Simulation summary

Task: estimate the DFT (r2SCAN) result for Er4Cu(PO3)(C2O4)2(HPO3)3·8H2O [P1].
Answer: mean atomic volume 10.1 A^3/atom

Task: estimate the DFT (PBE) result for LaCoSi [P4/nmm].
Answer: mean atomic volume 20.1 A^3/atom

Q: What does r2SCAN+rVV10 give for ZnBeS2 [R3m]?
A: The mean atomic volume is 16.8 A^3/atom.

Task: estimate the DFT (r2SCAN) result for IrBO₃ [R3̄c].
Answer: mean atomic volume 9.2 A^3/atom

Q: What does DFT (r2SCAN) give for Fe₁₅Ge₁₃ [R3̄m]?
A: The mean atomic volume is 14.3 A^3/atom.

Q: What does DFT (r2SCAN) give for AcNi₂Ga₃ [Cmcm]?
A: The mean atomic volume is 17.3 A^3/atom.

Q: What does DFT (r2SCAN) give for Ba₂AlSbO₆ [Fm3̄m]?
A: The mean atomic volume is 12.7 A^3/atom.

Q: What does r2SCAN+rVV10 give for Na₃OI [Pm3̄m]?
A: The mean atomic volume is 20.0 A^3/atom.

Task: estimate the r2SCAN+rVV10 result for Ca3BiBr3 [Pm-3m].
Answer: mean atomic volume 32.6 A^3/atom

Q: What does r2SCAN+D4 give for CdGeI₃ [P3̄1m]?
A: The mean atomic volume is 38.2 A^3/atom.

Task: estimate the DFT (PBEsol) result for Ba₂ThO₄ [Pbam].
Answer: mean atomic volume 18.8 A^3/atom

Q: What does r2SCAN+rVV10 give for LiAlPH [P3m1]?
A: The mean atomic volume is 15.7 A^3/atom.

Q: What does r2SCAN+rVV10 give for NaInSi2O6 [C2/c]?
A: The mean atomic volume is 11.5 A^3/atom.
Experimentally, NaInSi2O6 (C2/c) has a volume of 11.59 Å³/atom (diffraction).

Task: estimate the DFT (r2SCAN) result for CuAlI4 [I-4].
Answer: mean atomic volume 37.9 A^3/atom

Q: What does r2SCAN+rVV10 give for NaBi₅Re₂O₁₆ [P1̄]?
A: The mean atomic volume is 14.8 A^3/atom.

Q: What does r2SCAN+rVV10 give for Ru₂TiSb [I4/mmm]?
A: The mean atomic volume is 15.3 A^3/atom.